Calculated properties

* SrBrCl (space group P3m1): r²SCAN+rVV10 crystal density 3.33 g/cm³, energy relative to competing phases 121 meV/atom, E$_{coh}$ per atom 4.17 eV atom⁻¹
* RbCuO (space group Cmcm): DFT-PBE net spin moment 0.00 μ_B/atom
* PbCO$_{3}$ (space group P2$_{1}$3): r²SCAN with spin-orbit coupling VBM spin splitting (r2SCAN) 3 meV, conduction-band-edge spin splitting calculated with r²SCAN 86 meV, CBM Rashba splitting parameter calculated with r²SCAN 0.58 eV Å, uniaxial spin fraction at the CB edge (r2SCAN) 33 %, overall weight of one spin axis in the CB-edge spin texture with the r2SCAN meta-GGA 33 %
* Na2TiO3 (space group C2/c): G0W0 with the Bethe-Salpeter equation (from r²SCAN) computed E$_{g}$^opt (G0W0+BSE) 4.48 eV, lowest direct exciton energy (G0W0+BSE) 4.58 eV, computed binding energy of the exciton associated with the optical gap 1.94 eV
* Nb$_{4}$Te$_{4}$I$_{3}$Cl$_{9}$ (space group P1): r²SCAN+D4 volume 29.9 Å³/atom
* Cs$_{3}$KBr$_{4}$ (space group I$\bar{4}$3m): DFT-r2SCAN computed minimum vertical gap between the valence and conduction bands 4.86 eV
* CsYZnSe3 (space group Cmcm): DFT-PBE net spin moment 0.00 μ_B/atom
* LaNi8 (space group R3m): DFT-r2SCAN volume 13.3 Å³/atom
* MgReO$_{3}$ (space group R3c): DFT-HSE06 computed band gap 2.72 eV
* xenotime TbPO$_{4}$: DFT-PBE ΔE$_{f}$ -3.01 eV atom⁻¹ [lab value: formation enthalpy = -3.401 eV/atom (powder, 298.15 K, oxide-melt solution calorimetry)]
* Tl$_{3}$AsSe$_{3}$ (space group R3m): r²SCAN+rVV10 crystal density 7.63 g/cm³, energy relative to competing phases -24 meV/atom, E$_{coh}$ per atom 2.97 eV atom⁻¹ [lab value: density = 7.83 g/cm³]
* LiFeTiO$_{4}$ (space group P4$_{1}$22): r²SCAN+U crystal density 4.01 g/cm³, energy relative to competing phases 25 meV/atom
* MnScO3 (space group R3): r²SCAN+U crystal density 4.49 g/cm³ [lab value: MnScO3 (P63cm): density = 4350 kg/m³]
* InAl$_{2}$Cl$_{5}$F$_{2}$ (space group C2/m): r²SCAN+rVV10 shear modulus of elasticity 19 GPa, Young's modulus E 45 GPa
* zincblende MnAs: DFT-r2SCAN maximum local moment m$_{max}$ 3.93 μB, saturation magnetisation μ_0M_s 1.00 T, unsigned degree of spin polarisation at E$_{F}$ 100 %, energy advantage of parallel spin alignment over the best alternative arrangement 65 meV per magnetic atom [lab value: MnAs (P63/mmc): ordered moment = 3.3 μB (for Mn, 4 K, neutron diffraction), saturation magnetisation = 0.842 T (298 K)]
* LiGaO$_{2}$ (space group Pmc2$_{1}$): DFT-r2SCAN net spin moment 0.00 μ_B/atom
* BaCo2P2 (space group I4/mmm): DFT-r2SCAN (remark: the magnetic order is undecided) net spin moment 0.21 μ_B/atom
* Bi$_{2}$OS$_{2}$ (space group P4/nmm): DFT-PBE ΔE$_{f}$ -0.66 eV atom⁻¹
* orthorhombic CaHfO$_{3}$: PBEsol, fully quasi-harmonic direction-averaged CLTE (PBEsol, full QHA, T = 300 K) 8.6 ×10⁻⁶ K⁻¹ [lab value: linear thermal expansion coefficient = 7 10⁻⁶/K (283 to 1573 K)]
* NaAcRe$_{2}$O$_{6}$ (space group Pmn2$_{1}$): DFT-r2SCAN crystal density 9.63 g/cm³, energy relative to competing phases 108 meV/atom, E$_{coh}$ per atom 5.86 eV atom⁻¹
* RbCoCl$_{3}$ (space group Pm$\bar{3}$m): DFT-HSE06 net spin moment 0.00 μ_B/atom
* CsNb2Cl7 (space group Fdd2): a study of an altermagnet's splitting in HSE06 (with r²SCAN+rVV10's k-mesh correction) (remark: from a coarse k-mesh) HSE06 mean altermagnetic band splitting 0.037 eV
* C$_{2}$NS$_{2}$Cl$_{3}$ (space group P$\bar{1}$): PBE+D3 ΔE$_{f}$ -0.02 eV atom⁻¹
* Mg2Zr6Pt (space group I4/mmm): DFT-PBE crystal density 6.59 g/cm³, energy relative to competing phases 47 meV/atom, E$_{coh}$ per atom 5.30 eV atom⁻¹, DOS at E$_{F}$ 0.98 per eV per atom